We ran HSE06 hybrid DFT on dititanium nitride (space group R3̄m) and found that its computed band gap is 0.0 eV.
When YAuAgAl (space group F4̄3m) is calculated with r²SCAN-L, the computed band gap is 0.0 eV.
When TiMoHfC₃ (space group P3m1) is calculated with r2SCAN meta-GGA, the volume is 14 Å³/atom.
We ran DFT (PBEsol) on Ca₂MgNi₂ (space group Immm) and found that its lowest optical phonon at the zone centre (negative if imaginary) is 131.5 cm⁻¹.
We ran PET-MAD-S 1.6 (machine-learned potential) on ordered Si₀.₅Ge₀.₁₂₅Sn₀.₃₇₅ (space group P2) (remark: without LO-TO splitting) and found that its highest zone-center phonon is 423 cm-1.
When La₂Ni₃Ge (space group P6̄m2) (+0.5% biaxial strain in the (0001) plane) is calculated with MACE-MPA-0 (machine-learned potential), the volume is 20 Å³/atom.
When Ca₂MgSe₃ (space group Immm) is calculated with PET-OMat-S (machine-learned potential), the volume is 25 Å³/atom.
When Hf2PdN (space group R-3m) is calculated with r2SCAN meta-GGA (remark: doubtful: two programs disagree under PBEsol), the formation energy is -1.2 eV/atom.
When CsRbCd₂P₂ (space group P4mm) (+1.6% biaxial strain in the (001) plane) is calculated with PET-MAD-S 1.6+D3(BJ) (machine-learned potential), the lowest optical phonon at the zone centre (negative if imaginary) is 64.90 cm⁻¹.
When Mg3ZnSe4 (space group Amm2) (+1% biaxial strain in the (010) plane) is calculated with CHGNet 0.3.0 (machine-learned potential), the energy relative to the unstrained cell is 0.626 meV/atom and the mean in-plane stress, positive in tension is 0.363 GPa.
We ran RPA@r²SCAN on Ti₄C₃ (space group I4/mmm) and found that its formation energy is -0.8 eV/atom.
We ran vdW-DF3-opt1 on AgIn (space group Pmma) and found that its volume is 20 Å³/atom.
We ran TM on Hf2NbSe2Te4 (space group P3m1) and found that its density of states within about 0.2 eV of the Fermi level is 0.402 states/eV per atom.
When YGa₂Si₂ (space group C2/m) is calculated with DFT (PBEsol) (remark: doubtful), the lattice constant c is 5.981 Å.
We ran PET-OMAD-S (machine-learned potential) on RbTlGe₂Cl₆ (space group R3) and found that its volume is 29 Å³/atom.
When anatase titanium dioxide (space group I4₁/amd) (+1.5% uniaxial strain along [110]) is calculated with GFN1-xTB (tight binding), the volume is 10 Å³/atom. Experiment gives unstrained TiO2 (I41/amd) a volume of 11.17 Å³/atom (diffraction).
When CdHgZn2Te2Se2 (space group P2) is calculated with DFT (PBEsol), the shear modulus (Hill average) is 18.80 GPa, the Young's modulus (Hill average) is 50.20 GPa, the highest zone-centre vibration of the computed cell is 193.4 cm⁻¹, the energy of mixing from CdHgZn2Se4 and CdHgZn2Te4 in the P-42m structure is 16.01 meV/atom, the Poisson's ratio (Hill average) is 0.335 and the longitudinal speed of sound in a polycrystal is 3.456 km/s.
We ran r2SCAN meta-GGA on InGaPSb (space group Pmm2) and found that its volume is 27 Å³/atom.
When Si₃GeN₄O₂ (space group P1) is calculated with DFT (PBEsol), the formation energy is -1.4 eV/atom.
We ran HSE06 hybrid DFT on ordered Ta₀.₅Nb₀.₅Pd (space group P4mm) and found that its lowest optical phonon at the zone centre (negative if imaginary) is 137.6 cm⁻¹.
When Al2SbAs (space group P4/mmm) (+1.2% uniaxial strain along [110]) is calculated with PET-OMat-S (machine-learned potential), the volume is 22 Å³/atom.
We ran DFT (PBEsol) on PbCdSnSe₃ (space group P3m1) and found that its lowest optical phonon at the zone centre (negative if imaginary) is 54.44 cm⁻¹.
We ran r2SCAN meta-GGA on ordered Ge₀.₇₅Si₀.₂₅ (space group R3m) and found that its lattice constant a is 3.965 Å, its lattice constant c is 19.42 Å, its density is 4.635 g/cm³, its mean distance to the nearest neighbour is 2.413 Å, its shortest distance from Si to its first shell of neighbours is 2.398 Å and its longest distance from Si to its first shell of neighbours is 2.418 Å.
When In₂PdNi (space group P4/mmm) (+2.25% shear strain between [001] and [100]) is calculated with rev-vdW-DF2, the density of states within about 0.2 eV of the Fermi level is 0.414 states/eV per atom, the mean Fermi velocity is 7.721 10⁵ m/s, the energy relative to the unstrained cell is 1.358 meV/atom and the shear stress is 1.201 GPa.
When La4Al2O (space group I4/mmm) is calculated with HSE06 hybrid DFT, the lowest optical phonon at the zone centre (negative if imaginary) is 44.71 cm⁻¹.
When wolframite nickel tungstate (+2% biaxial strain in the (001) plane, other dimensions held) is calculated with PBEsol+DMFT (remark: not the ground state), the largest lasting moment of a d shell in the paramagnet is 1.872 μB and the largest instantaneous moment of a d shell is 1.910 μB.
When ordered Mg₀.₂₅Hg₀.₇₅Te (space group I4̄2m) is calculated with DFT (PBEsol), the elastic constant C44 is 18.81 GPa, the Poisson's ratio (Hill average) is 0.352, the longitudinal speed of sound in a polycrystal is 2.894 km/s, the transverse speed of sound in a polycrystal is 1.381 km/s and the elastic Debye temperature is 142.4 K.
We ran r2SCAN meta-GGA on TaPt2 (space group I4/mmm) and found that its elastic constant C13 is 189.1 GPa, its elastic constant C33 is 471.8 GPa, its elastic constant C44 is 95.03 GPa and its Poisson's ratio (Hill average) is 0.365.
When Ba₂Y₂O₅ (space group C2/m) is calculated with r2SCAN meta-GGA, the hole mass (harmonic mean over directions) is 1.376 m_e.
We ran mBEEF on PbCdSn₂Te₄ (space group Pmmm) and found that its volume is 31 Å³/atom.
When Cd₂GeSiP₄ (space group I4̄) is calculated with r2SCAN meta-GGA, the lattice constant a is 5.728 Å, the lattice constant c is 10.65 Å, the density is 4.271 g/cm³, the mean distance to the nearest neighbour is 2.344 Å and the mean distance from P to its 4 nearest neighbours is 2.431 Å.
We ran DFT-LDA on CBiO₃ (space group R3̄m) (remark: without LO-TO splitting) and found that its highest zone-center phonon is 1500 cm-1.